PbCd3Te4 (space group R3m) was studied in LDA, where its hole mass (harmonic mean over directions) equals 0.516 m_e.

Within PBE0@PBE, ordered Hf0.75Zr0.25O2 (space group P1) is found to have a calculated smallest direct gap of 7.127 eV.

1T-HfSe2 (space group P-3m1) was studied in HSE, where its calculated smallest direct gap equals 2.222 eV. Experiment gives HfSe2 (P-3m1) a smallest direct gap of 2.02 eV (1T, reflectivity).

A 2D form of lead(II) iodide (PbI2) was studied in LDA, where its electron affinity equals 4.0 eV.

Nb2WMoO8 (space group Pmmm) was studied in GGA-PBEsol, where its formation energy equals -2.3 eV/atom.

Within GGA-PBEsol, PdNiSi4 (space group R-3m) is found to have a density of states within about 0.2 eV of the Fermi level of 0.338 states/eV per atom.

Within PET-OMat-S (machine-learned potential), CuAu-I-type PtMn (remark: doubtful: it relaxed to a cell whose proportions differ from the given one's by over 8%) is found to have a formation energy of -0.4 eV/atom.

Within GGA-PBEsol, rh-indium(III) oxide (+1.5% uniaxial strain along [11-20]) is found to have a mean transverse strain of -0.532 %.

tantala (Ta2O5) (space group Cmmm) (-1% biaxial strain in the (001) plane) was studied in HSE06@PBE, where its calculated smallest direct gap equals 4.540 eV. Experiment gives unstrained Ta2O5 (Amm2) a band gap of 4.0 eV (powder, diffuse reflectance).

LiMg2Ag (space group Fm-3m) (+0.75% uniaxial strain along [111]) was studied in GGA-PBE, where its density of states within about 0.2 eV of the Fermi level equals 0.345 states/eV per atom, its mean Fermi velocity equals 10.32 10⁵ m/s, its energy relative to the unstrained cell equals 0.254 meV/atom and its uniaxial stress, positive in tension equals 0.677 GPa.

Within PET-OMat-S (machine-learned potential), AuAlSn2O6 (space group Pmm2) (at 5 GPa) is found to have a volume of 13 Å³/atom.

Within GGA-PBE, MgCdSSe (space group P3m1) (+1.2% biaxial strain in the (10-10) plane) (remark: doubtful) is found to have a mean electronic relative permittivity of 5.461 and a long-wavelength refractive index (mean over directions) of 2.337.